FeB-type MnB(0 0 1), 4.1 Å thin film; GGA-PBEsol (remark: doubtful); work function: 5.0 eV
Ga2SeS (P-3m1), ultrathin sheet, 4 monolayers; PBE+D3(BJ); mean distance to the nearest neighbour: 2.409 Å; height between the outermost atoms: 28.30 Å; mean spacing of the layers: 7.889 Å
zinc-blende SiGe (F-43m), (110) surface, 7.9 Å film, hydrogen-capped; WC; calculated smallest direct gap: 1.190 eV
ZnScInO4(11-20) (R3m), 8.5 Å thin film; PW91 (remark: doubtful: it includes the strain energy of another functional's geometry); surface energy: 1.1 J/m²
Mo3Re (P4/mmm); GGA-PBEsol; density of states within about 0.4 eV of the Fermi level: 0.818 states/eV per atom
KNa2AsO4 (I-42m), (100) surface, 11.5 Å film; GGA-PBEsol; ionization energy: 6.2 eV
SnGeSe2 (P21/m); GLLB-SC (remark: doubtful); electron effective mass: 0.23 electron masses
white tin (Sn); GGA-PBEsol; density of states within about 0.2 eV of the Fermi level: 0.458 states/eV per atom; mean Fermi velocity: 12.91 10⁵ m/s
BiIn5 (R-3m), neutral antisite In on the Bi sublattice, supercell size: 24 atoms; vdW-DF-cx; density of states within about 0.4 eV of the Fermi level: 0.410 states/eV per atom
IrRu(0001) (P-3m1), 8.6 Å thin film; GGA-PBE; density of states within about 0.2 eV of the Fermi level: 0.913 states/eV per atom
CrTi2N3 (Immm); GGA-PBEsol; density of states within about 0.4 eV of the Fermi level: 0.399 states/eV per atom; spin polarisation near the Fermi level: -10.34 %; largest spin moment on one atom: 1.766 μB
Al2In2CdZnO8 (Imm2); GGA-PBE; energy of mixing from CdInAlO4 and ZnInAlO4 in the Imma structure: 9.846 meV/atom
PdRuSi4 (R-3m), In substituting for Si (10-fold site), substitution level 1/16; LDA; density of states within about 0.4 eV of the Fermi level: 0.394 states/eV per atom
orthorhombic PtSi; PET-OMAD-S (machine-learned potential); volume: 15 Å³ per atom; vs expt.: volume = 14.79 Å³/atom (diffraction)
TiO2-II(1 0 0) (Pbcn), 4.6 Å thin film; LDA; ionization energy: 8.1 eV; vs expt.: TiO2 (anatase, I41/amd): ionisation energy = 7.3 eV (valence band maximum relative to vacuum)
PdSe (P-3m1), neutral antisite Pd on the Se sublattice, Pd-rich environment, 36 atoms per supercell; GGA-PBEsol; formation energy: 0.6 eV